Simulation summary

## O$_4$Sr$_2$Zr in Pbam
r2SCAN results
remark: without LO-TO splitting
top optical phonon: 631 cm⁻¹

## YCuMnGe2 in I-4m2, +0.75% uniaxial strain along [110]
HISS results
volume: 18.0 Å³ per atom

## Li2V2Se5S in P1
r2SCAN results
volume: 25.4 Å³ per atom

## hexagonal diamond Si in P6$_3$/mmc, biaxial ε$_∥$ = -0.75%, (0001) plane
LDA results
remark: without LO-TO splitting
top optical phonon: 515 cm⁻¹
experimental value: unstrained Si (4-layer polytype, P63/mmc): highest zone-centre phonon = 516 cm⁻¹ (powder, Raman at room temperature)

## SrCa4CdTe6 in C2/m
PBEsol results
remark: without LO-TO splitting
top optical phonon: 203 cm⁻¹

## Hf2P2Se in P-3m1
TASK results
hole mass (harmonic mean over directions): 0.228 m_e

## 2H-NbS$_2$, +3% axial strain along [11$\bar{2}$0] at fixed cross-section
r²SCAN+D3(BJ) results
remark: without LO-TO splitting
top optical phonon: 392 cm⁻¹
experimental value: unstrained NbS2 (3-layer polytype, R3m): highest zone-centre phonon = 450 cm⁻¹ (Raman spectroscopy)

## LaLuO$_8$V$_2$ in I$\bar{4}$m2, biaxial ε$_∥$ = +0.5%, (001) plane
rMS-RPBEl results
volume: 14.5 Å³ per atom

## Ir2Si in P-62m, on the lattice of Pt2Si
PET-OMat-S (machine-learned potential) results
lowest optical phonon at the zone centre (negative if imaginary): -45.95 cm⁻¹

## GeRhV in F$\bar{4}$3m
r2SCAN results
mean electron mass: 0.38 electron masses

## rock-salt NaF in Fm-3m, +3% biaxial strain in the (111) plane
PBEsol+D3 results
volume: 12.6 Å³ per atom
experimental value: unstrained NaF (Fm-3m): volume = 12.44 Å³/atom (303 K, diffraction)

## zinc-blende GaSb in F-43m, at 2 GPa
PET-OMAD-S (machine-learned potential) results
longitudinal speed of sound in a polycrystal: 3.991 km/s
transverse speed of sound in a polycrystal: 2.126 km/s
elastic Debye temperature: 234.4 K
experimental value: GaSb (F-43m) at ambient pressure: longitudinal speed of sound = 4.26 km/s (298 K), transverse speed of sound = 2.52 km/s, Debye temperature = 265 K

## La2PtAl3 in R-3m, at 2 GPa
WC results
density of states within about 0.2 eV of the Fermi level: 0.544 states/eV per atom

## GaIn$_2$Ir$_2$Pd in I4mm
SCAN results
density of states within about 0.4 eV of the Fermi level: 0.234 states/eV per atom

## Ti3Li in P4/mmm
LDA results
remark: doubtful: it includes the strain energy of another functional's geometry
energy of formation: 0.17 eV per atom

## H$_4$PdSr$_2$ in I4/mmm
LAK results
volume: 15.7 Å³ per atom